Benchmark for LiCaPb (P-6m2)

Lattice constant a. Calculations give 4.945 Å with r2SCAN. Measurements give 4.933 Å (293 K, diffraction).

Volume. Calculations give 25.06 Å³/atom with PBEsol, 26.25 Å³/atom with PBE, 25.54 Å³/atom with AM05, 26.31 Å³/atom with PET-OMat-S (machine-learned potential), 25.77 Å³/atom with r2SCAN and 25.55 Å³/atom with r²SCAN+SOC. Experiment gives 25.73 Å³/atom (293 K, diffraction).

Lattice constant c. Calculations give 10.97 Å with r2SCAN. Measurements give 10.99 Å (293 K, diffraction).